DFT results

r2SCAN run on Sc3Mg2B4 (scandium magnesium boride) (space group P-3m1, No. 164) finished: magnetic moment = 0.00 μB/atom
r2SCAN+rVV10 run on Li2SiTeSe2 (space group Cmc21) finished: magnetic moment = 0.00 μB/atom
r2SCAN run on Ti5Ru6Sb3 (titanium ruthenium antimonide) (space group R3m, No. 160) finished: magnetic moment = 0.00 μB/atom
PBEsol run on 9R-BaRuO3 (space group R-3m) finished: magnetic moment = 0.00 μB/atom [measured: BaRuO3 (3C cubic perovskite, Pm-3m): saturation moment per atom 0.16 μB]
r2SCAN+rVV10 run on Zn4Mg4P12ON24 (space group P-43m, No. 215) finished: magnetic moment = 0.00 μB/atom
r2SCAN run on VO5As (space group Cc, No. 9) finished: magnetic moment = 0.00 μB/atom
r2SCAN run on LaC6N9 (space group Cmcm, No. 63) finished: magnetic moment = 0.00 μB/atom
r2SCAN+rVV10 run on C11O20S2 (space group P-1, No. 2) finished: magnetic moment = 0.00 μB/atom